Calculated properties

| Formula | Space group | Case | experimental value | Theory | Remark | Result |
|---|---|---|---|---|---|---|
| TaNbC2 | P-6 | on the lattice of TaNbN2 | - | PBE | - | mean nearest-neighbour distance 2.131 angstrom; mean C-site bond distance (CN = 5) 2.149 angstrom |
| delta-TiH2 | Fm-3m | - | - | PBE | - | lowest optical phonon frequency at Γ (imaginary shown as negative) 1113 cm-1 |
| HfTi3VN5 | No. 8 | - | - | MACE-MPA-0 (machine-learned potential) | - | lowest optical phonon frequency at Γ (imaginary shown as negative) 121.6 cm-1 |
| ScIn2YN4 | No. 156 | - | - | LDA | - | formation energy per atom -1.09 eV atom⁻¹ |
| R-niobium(V) oxide | - | -1% axial strain in the [100] direction | unstrained Nb2O5 (C2/m): volume 14.64 Å³/atom (diffraction) | PET-OMat-S (machine-learned potential) | - | cell volume per atom 14.7 Å³ per atom |
| LaAgTi2O6 | No. 123 | +1.2% (001) biaxial strain | - | PBEsol | - | electron effective mass 0.62 m_e |
| ordered GeS0.5Se0.5 | - | two-dimensional structure | - | PBE | - | ionisation energy 4.71 eV |
| W3MoS5Se3 | No. 6 | under 4 GPa pressure | - | PBE0@PBE | - | calculated direct band gap 2.310 eV |
| AuScF4 | No. 166 | - | - | PBE | - | calculated direct band gap 0.739 eV |
| ScIn2GaO6 | No. 146 | +2% (0001) biaxial strain | - | PBE | - | directionally averaged hole effective mass (harmonic mean) 1.907 m_e; mean in-plane stress σ_∥ (positive = tensile) 6.290 GPa |
| Ti2TaAl3 | No. 47 | - | - | PBE | - | density of states within about 0.2 eV of the Fermi energy 0.634 states/eV per atom |
| Sr2ZrSnS6 | No. 164 | - | - | PBE | - | density 3.807 g/cm3; mean nearest-neighbour distance 2.672 angstrom; unit-cell edge length a 6.863 angstrom; lattice constant c 6.176 angstrom; mean Sn-site bond distance (CN = 6) 2.545 angstrom |
| Ge5Si | No. 44 | (001) biaxial strain, ε_∥ = +1%, ε_⊥ = 0 | - | PBEsol | without LO-TO splitting | top zone-centre optical mode 379 cm-1 |
| InAl3As2N2 | No. 5 | - | - | PBEsol | - | cell volume per atom 16.6 Å³ per atom |
| zirconium tetrabromide | No. 13 | at the lattice parameters of ZrCl4 | - | LDA | - | directionally averaged hole effective mass (harmonic mean) 0.645 m_e |
| In3AlO6 | R3 | - | - | revTPSS | - | electron effective mass 0.20 m_e |
| TaNbCN | No. 25 | +2% axial strain in the [010] direction | - | PBE | - | unit-cell edge length a 2.998 angstrom; cell parameter along the b axis 5.862 angstrom; lattice constant c 5.189 angstrom; density 10.92 g/cm3; mean nearest-neighbour distance 2.249 angstrom; min. N–1NN distance 2.233 angstrom |
| AgInCl4 | C2/m | - | - | LDA | - | calculated direct band gap 1.672 eV |
| ordered In0.5Ga0.5P | No. 156 | -0.8% axial strain in the [0001] direction | - | GFN1-xTB (tight binding) | - | energy relative to the unstrained structure 0.569 meV/atom; uniaxial stress (+ tensile, − compressive) -1.019 GPa |
| SrAuMnAs2 | No. 119 | - | - | WC | - | net spin moment 0.80 μB/atom |
| Cs2FeP2O7 | Cc | - | - | PBE+U | - | cell volume per atom 20.2 Å³ per atom |
| anti-CdCl2-type caesium oxide | - | under 4 GPa pressure | - | PBEsol | - | electron effective mass 0.33 m_e |
| Ti3Cu2Al | No. 59 | - | - | AM05 | doubtful: it includes the strain energy of another functional's geometry | formation energy per atom -0.20 eV atom⁻¹ |
| GaCBr | No. 164 | at the lattice parameters of GaCI | - | LDA | - | density of states within about 0.2 eV of the Fermi energy 0.142 states/eV per atom |